First-principles data

According to r²SCAN, Rb2Tl2PbO6 (space group C2/m) has a magnetization M of 0.00 μ_B/atom.
At the HSE level, monoclinic ordered Ta₀.₅Nb₀.₅O₂ (space group #4) shows a theoretical lowest direct bandgap of 1.57 eV, a theoretical band gap including spin-orbit coupling of 1.15 eV, a ρ of 8.03 g/cm³ and an E_hull (compound itself excluded from the hull) of 60 meV per atom.
According to r²SCAN, hexagonal Al3 Mg1 Y5 (space group #193) has a spin polarization P of the electric current (P < 0 for minority spin) of 0.00 %, a lowest plasma frequency ωp along any direction of 1.81 eV, a max. eigenvalue of the ωp tensor of 2.75 eV, a ρλ product of 27.7 10⁻¹⁶ Ω m², a resistivity–mean free path product along the most favorable axis of 19.3 10⁻¹⁶ Ω m² and a worst-axis ρλ product of 35.4 10⁻¹⁶ Ω m².
According to r²SCAN+rVV10, Pt4Zn3Al (space group I4/mmm) has a volume of 14.1 A^3/atom.
At the GGA-PBEsol level, rhombohedral Cr4 V3 (space group #160) shows a weighted surface energy of the Wulff shape of 3.41 J/m2, a percentage area of the main crystallographic form in the equilibrium habit of 31 %, a Wulff shape flatness of 1, an elongation of the Wulff shape of 1.01, a Wadell sphericity of the Wulff polyhedron of 0.96 and an energy of formation for a particle 5 nanometres in size of 0.240 eV/atom.
According to r²SCAN, orthorhombic B2 Mn1 W1 (space group #38) has a ρ of 11.30 g/cm³, an E_hull (compound itself excluded from the hull) of -11 meV per atom, a cohesive energy per atom of 6.33 eV/atom and a N(EF) of 0.20 per eV per atom.
According to r²SCAN+rVV10, α-quartz GeO2 (space group P3121) has a volume of 13.2 A^3/atom. In the lab, it shows a volume of 13.54 Å³/atom (298 K, diffraction).
According to r²SCAN, a (100)-oriented surface of cubic Tc1 Tl1 Zr2 (space group #225) has a surface energy σ of 1.15 J/m2.